Calculated properties

When the (001) surface plane of tetragonal PbWS4 in I41/a (15.5 Å film) is calculated with DFT-r2SCAN, the electron affinity is 5.25 eV.
When monoclinic WMo3SSe7 in Cm is calculated with HSE06@PBE, the calculated direct gap Eg,dir is 1.848 eV.
When the (100) surface of GeSc2Te4 in I-4m2 (8.9 Å film) is calculated with HSE03, the electron affinity is 3.96 eV.
When a free-standing 2D crystal of triclinic ordered Sb2Se1.5Te1.5 in P-1 (1 layer) is calculated with PBE+D3(BJ), the calculated direct gap Eg,dir is 0.577 eV.
We ran PET-OMat-S (machine-learned potential) on orthorhombic CoNiB2 in Pmn21 and found that its B0 is 276 GPa.
When the (101) surface plane of tetragonal ordered Ba0.5Sr0.5Cl2 in P4/mmm (12.3 Å film) is calculated with HSE06@PBE, the calculated direct gap Eg,dir is 6.531 eV.
When the (110) surface of CeS in Fm-3m (5.9 Å film) is calculated with revPBE, the D(E) averaged from about 0.2 eV below to about 0.2 eV above EF is 3.336 states/eV per atom.
When the (11-20) surface plane of rhombohedral ordered Ga0.2Al0.8P in R3m (5.8 Å film) is calculated with DFT-HSE06, the ionization potential (IP) is 6.06 eV.
We ran DFT-PBEsol on the (010) surface plane of monoclinic SnSi4C2Ge3 in Cm (3.6 Å film) and found that its ionization potential (IP) is 4.89 eV.
We ran DFT-PBE on Sb substituting for Se in a sheet of Sn2PtS4Se2 (1 in 6) (remark: doubtful) and found that its WF is 5.77 eV.
Measurements on bulk HfO2 (monoclinic, P21/c) find a smallest direct gap of 5.61 eV (powder, 300 K, diffuse reflectance). When the (100) surface plane of ferroelectric orthorhombic hafnia (5.3 Å film) is calculated with HSE06@PBE, the calculated direct gap Eg,dir is 5.879 eV.
We ran DFT-r2SCAN on the (010) surface plane of monoclinic ordered Cd0.5Zn0.5Te in Cm (4.4 Å film) and found that its surface energy per unit area is 0.23 J/m^2.
We ran PET-OMat-S+D3(BJ) (machine-learned potential) on SnZnSe2 in R3m and found that its elastic stiffness coefficient c44 is 9.51 GPa.
When a sheet of orthorhombic PdS2 in Pbca (1 layer) is calculated with DFT-r2SCAN, the ionization potential (IP) is 5.81 eV.
When rhombohedral BiSbTe3 in R3m is calculated with DFT (LDA) (remark: doubtful: the gap is so narrow that the bands may be crossed or inverted), the calculated direct gap Eg,dir is 0.040 eV.
We ran MS2 on a (111) slab of palladium (about 11 Å thick, with Au for the outermost Pd) and found that its D(E) averaged from about 0.2 eV below to about 0.2 eV above EF is 1.107 states/eV per atom.
We ran HSE06@PBE on the neutral Se vacancy (V_Se) (site 3 of 3) in a sheet of WSSe (27-atom cell) (remark: doubtful) and found that its ionization potential (IP) is 5.70 eV.
We ran DFT-PBE on the (010) surface of NbVO5 in Cm (3.7 Å film) and found that its ionization potential (IP) is 6.94 eV.
We ran SevenNet-0 (machine-learned potential) on a neutral O vacancy (next to 2 Ge) in GeSiN2O in Cm (30-atom cell, from the pure elements) and found that its energy of formation is 3.67 eV.
When a (110) slab of indium phosphide (about 13 Å thick, with As for the outermost P) is calculated with DFT-PBE, the electron affinity is 4.06 eV.
When the (0001) surface of ScCd3 in P63/mmc (9.8 Å film) is calculated with optB88-vdW (remark: doubtful), the D(E) averaged from about 0.2 eV below to about 0.2 eV above EF is 0.720 states/eV per atom.
When CsCl-type TiRu is calculated with DFT-PBE, the D(E) averaged from about 0.4 eV below to about 0.4 eV above EF is 0.291 states/eV per atom.
When monoclinic GaAlSbAs in Cm is calculated with PW91 (remark: doubtful: it includes the strain energy of another functional's geometry), the E_form is -0.30 eV atom⁻¹.
When Al substituting for Ni (Al_Ni) in tetragonal RuCoNi2Si8 in P4/mmm (1 in 4) is calculated with DFT-PBE, the D(E) averaged from about 0.4 eV below to about 0.4 eV above EF is 0.261 states/eV per atom.